Computed values

When LiIn2BiI6 [R3] is calculated with HISS (remark: without LO-TO splitting), the maximum zone-center phonon frequency (no LO-TO splitting) is 170 cm-1.
When SrLaAg2Si2 (strontium lanthanum silver silicide) [P-3m1, No. 164] (in the SrLaAg2Ge2 lattice) is calculated with SevenNet-l3i5 (machine-learned potential) (remark: without LO-TO splitting), the maximum zone-center phonon frequency (no LO-TO splitting) is 205 cm-1.
When YScO3 (yttrium scandium oxide) [R3c, No. 161] is calculated with PBEsol (remark: without LO-TO splitting), the maximum zone-center phonon frequency (no LO-TO splitting) is 640 cm-1.
When Zr3NiO (zirconium nickel oxide) [Cmcm, No. 63] ((001)-plane biaxial strain: +2%) is calculated with HSE06 (remark: without LO-TO splitting), the maximum zone-center phonon frequency (no LO-TO splitting) is 404 cm-1.
We ran SevenNet-0 (machine-learned potential) on AuAs3O8 [C2/m, No. 12] (remark: without LO-TO splitting) and found that its maximum zone-center phonon frequency (no LO-TO splitting) is 865 cm-1.
We ran PBE0-1/3 on Na2InGaSe4 [I-4] (at 1.5 GPa) (remark: without LO-TO splitting) and found that its maximum zone-center phonon frequency (no LO-TO splitting) is 268 cm-1.
When LiNbO2 (lithium niobium oxide) [P63/mmc, No. 194] is calculated with PBEsol (remark: without LO-TO splitting), the maximum zone-center phonon frequency (no LO-TO splitting) is 704 cm-1.
When YSc3In2N6 (yttrium scandium indium nitride) [P3m1, No. 156] ((10-10)-plane biaxial strain: +3%) is calculated with HSE06 (remark: without LO-TO splitting), the maximum zone-center phonon frequency (no LO-TO splitting) is 630 cm-1.
We ran r2SCAN on α-Ga2O3 [R-3c] (-3.6% biaxial strain in the (10-10) plane) (remark: without LO-TO splitting) and found that its maximum zone-center phonon frequency (no LO-TO splitting) is 760 cm-1. In the lab, Ga2O3 (corundum, R-3c) shows a highest zone-centre phonon of 686.7 cm⁻¹ (film, Raman scattering).
We ran PET-MAD-S 1.6+D3(BJ) (machine-learned potential) on Na4RaP2 [R-3m] (-2% uniaxial strain along [1-100]) (remark: without LO-TO splitting) and found that its maximum zone-center phonon frequency (no LO-TO splitting) is 270 cm-1.
When Ni2Ge (nickel germanide) [P63/mmc, No. 194] is calculated with SevenNet-l3i5 (machine-learned potential) (remark: without LO-TO splitting), the maximum zone-center phonon frequency (no LO-TO splitting) is 274 cm-1.
When Pb3Sn2SeTe4 [R-3m, No. 166] ((11-20)-plane biaxial strain: +1.6%) is calculated with PET-OMat-S (machine-learned potential) (remark: without LO-TO splitting), the maximum zone-center phonon frequency (no LO-TO splitting) is 135 cm-1.
When Ga2At3 [I41/amd, No. 141] ((110)-plane biaxial strain: +1.5%) is calculated with LDA (remark: without LO-TO splitting), the maximum zone-center phonon frequency (no LO-TO splitting) is 128 cm-1.
We ran PBEsol on Ca2Co4B4ON [Cmmm, No. 65] (remark: without LO-TO splitting) and found that its maximum zone-center phonon frequency (no LO-TO splitting) is 1202 cm-1.
We ran rigid-ion Morse (force field) on MgSnO3 [P21/m] (-2.4% uniaxial strain along [010]) (remark: without LO-TO splitting) and found that its maximum zone-center phonon frequency (no LO-TO splitting) is 786 cm-1.
When intermetallic Ca2PdNiZn [Imm2, No. 44] ((001)-plane biaxial strain: -1.5%) is calculated with PET-OMat-S (machine-learned potential) (remark: without LO-TO splitting), the maximum zone-center phonon frequency (no LO-TO splitting) is 210 cm-1.